Compound  Symmetry  System  Functional  Remark  Result  experimental value
monoclinic ZrTi$_{5}$N$_{6}$  No. 12  (010) facet, d$_{slab}$ = 13.7 Å  PBE  -  average nearest-neighbor distance 2.074 angstrom; height difference between the highest and lowest nuclei in the film 12.16 angstrom; shortest interatomic contact 2.006 angstrom  -
HfSiC2  R3m  (11-20) surface, 8.2 Å film  HSE06@PBE  -  CBM depth below vacuum 2.7 eV  -
rhombohedral In$_{2}$AlGaS$_{6}$  No. 146  -  PBE  -  cell length a 6.408 angstrom; c 17.18 angstrom  -
trigonal AlBSb$_{2}$  No. 156  -  PBEsol  -  cell length a 3.977 angstrom; c 6.809 angstrom  -
hexagonal MoCrC$_{2}$  No. 194  Hf incorporated on the Mo sublattice (HfMo), sublattice concentration 1/8  LDA  doubtful: it includes the strain energy of another functional's geometry  substitution energy 0.3 eV  -
hexagonal KHgAs  No. 194  (11$\bar{2}$0) facet, d$_{slab}$ = 6.8 Å  PBEsol  -  valence band maximum below the vacuum level 3.9 eV  -
rhombohedral InGaSe$_{2}$  No. 160  -  PBE+D3(BJ)  -  C33 36.63 GPa; C44 11.50 GPa  -
NiS  P-3m1  Cl substituting for S, 1 in 18  r2SCAN  -  density of electronic states g(E) within roughly 0.4 eV on either side of the Fermi level 0.743 states/eV per atom  -
fcc titanium  -  (110) facet, d$_{slab}$ = 5.7 Å  WC  -  computed energy gap 0.0 eV  bulk Ti (P63/mmc): band gap 0 eV (a metal, no gap)
monoclinic Fe$_{3}$CoPdNi  No. 8  (010) facet, d$_{slab}$ = 7.2 Å  r2SCAN  -  work function φ 4.6 eV  -
HfTiO4  P-421m  -  LDA  -  cell length a 4.666 angstrom; c 6.112 angstrom; density 7.247 g/cc; average nearest-neighbor distance 1.957 angstrom; shortest interatomic contact 1.933 angstrom  HfTiO4 (Pbcn): density 7.21 g/cm³
collapsed tetragonal CaFe2As2  I4/mmm  neutral Ca vacancy, 25-atom cell, from the pure elements  PBE  doubtful: it includes the strain energy of another functional's geometry  E$_{f}$ 2.6 eV  -